{"compound": "LiSi2BO6", "space_group": "No. 82", "method": "DD-r2SCANH", "calculated band gap [eV]": 10.71}
{"compound": "CrNaCs2Cl6", "space_group": "No. 225", "method": "r2SCAN+U+rVV10", "calculated band gap [eV]": 2.78}
{"compound": "Li4Br3Cl", "space_group": "I-42m", "method": "an optimally tuned hybrid with spin-orbit coupling", "calculated band gap [eV]": 8.40}
{"compound": "HgSr2F6", "space_group": "No. 71", "method": "an optimally tuned hybrid with spin-orbit coupling", "calculated band gap [eV]": 7.46}
{"compound": "FeNa2GeS4", "space_group": "No. 121", "method": "HSE06", "calculated band gap [eV]": 2.82}
{"compound": "Tl8Rb2S5", "space_group": "No. 1", "method": "HSE06", "calculated band gap [eV]": 1.10}
{"compound": "ferric oxide", "space_group": "No. 36", "measured": "Fe2O3 (corundum, R-3c): band gap 2.5 eV (photoemission spectroscopy)", "method": "HSE06", "calculated band gap [eV]": 4.17}
{"compound": "TaTiZrB6", "space_group": "No. 194", "method": "r2SCAN", "calculated band gap [eV]": 0.00}